{"compound": "CrFe2Rh", "space_group": "I-4m2", "method": "r²SCAN", "net magnetic moment μ [μ_B/atom]": 0.79}
{"compound": "D019 Fe3Sn", "space_group": "P63/mmc", "method": "r²SCAN", "net magnetic moment μ [μ_B/atom]": 2.00, "observed": "saturation moment per atom 1.7 μB (single crystal, 2 K, SQUID magnetometry)"}
{"compound": "MgRh2Bi", "space_group": "Fm-3m", "method": "r²SCAN", "net magnetic moment μ [μ_B/atom]": 0.22}
{"compound": "AgLiCs2F6", "space_group": "P-3m1, trigonal", "method": "r²SCAN", "net magnetic moment μ [μ_B/atom]": 0.20}
{"compound": "CuPt2Pd", "space_group": "Imma, orthorhombic", "method": "r²SCAN", "net magnetic moment μ [μ_B/atom]": 0.00}
{"compound": "K2TlCuCl5", "space_group": "P4/mmm", "method": "r2SCAN+rVV10", "net magnetic moment μ [μ_B/atom]": 0.06}
{"compound": "Ga2IrTi3", "space_group": "P4/mmm, tetragonal", "method": "r²SCAN", "net magnetic moment μ [μ_B/atom]": 0.02}
{"compound": "Sc2V2Ge2C", "space_group": "I4/mmm", "method": "r²SCAN", "net magnetic moment μ [μ_B/atom]": 0.00}
{"compound": "CrAuSe4", "space_group": "P2/m, monoclinic", "method": "r²SCAN", "net magnetic moment μ [μ_B/atom]": 0.00}
{"compound": "Ni5Ce", "space_group": "P6/mmm, hexagonal", "method": "r²SCAN", "net magnetic moment μ [μ_B/atom]": 0.19}
{"compound": "FeF3", "space_group": "R-3, rhombohedral", "method": "r2SCAN+U+rVV10", "net magnetic moment μ [μ_B/atom]": 0.00}
{"compound": "CH6MnN10", "space_group": "P21/c, monoclinic", "method": "r2SCAN+rVV10", "net magnetic moment μ [μ_B/atom]": 0.00}
{"compound": "PdFe2KI8", "space_group": "P-1, triclinic", "method": "r2SCAN+U+rVV10", "net magnetic moment μ [μ_B/atom]": 0.00}
{"compound": "Ni9Mn2V", "space_group": "P4/mmm, tetragonal", "method": "r²SCAN", "net magnetic moment μ [μ_B/atom]": 0.00}
{"compound": "Pt14NiNb", "space_group": "P4/mmm, tetragonal", "method": "r²SCAN", "net magnetic moment μ [μ_B/atom]": 0.00}
{"compound": "Zn3BaFr2F12", "space_group": "R-3m, rhombohedral", "method": "r²SCAN", "net magnetic moment μ [μ_B/atom]": 0.11}
{"compound": "AlGaIrCo", "space_group": "P4mm, tetragonal", "method": "r²SCAN", "net magnetic moment μ [μ_B/atom]": 0.11}
{"compound": "ScMn2SiC", "space_group": "Cmcm", "method": "r²SCAN", "net magnetic moment μ [μ_B/atom]": 0.65}
{"compound": "AlCo5", "space_group": "P-62m, hexagonal", "method": "r²SCAN", "net magnetic moment μ [μ_B/atom]": 1.41}
{"compound": "U3CuK2S8", "space_group": "R3m, rhombohedral", "method": "r2SCAN+rVV10", "net magnetic moment μ [μ_B/atom]": 0.36}
{"compound": "YCo3C", "space_group": "Pm-3m", "method": "r²SCAN", "net magnetic moment μ [μ_B/atom]": 0.73}
{"compound": "Co4Hf3Mg", "space_group": "R-3m, rhombohedral", "method": "r²SCAN", "net magnetic moment μ [μ_B/atom]": 0.27}
{"compound": "AmYO4", "space_group": "R-3m, rhombohedral", "method": "r²SCAN", "net magnetic moment μ [μ_B/atom]": 0.67}
{"compound": "ThCe2Na3Se6", "space_group": "C2/m, monoclinic", "method": "r2SCAN+rVV10", "net magnetic moment μ [μ_B/atom]": 0.00}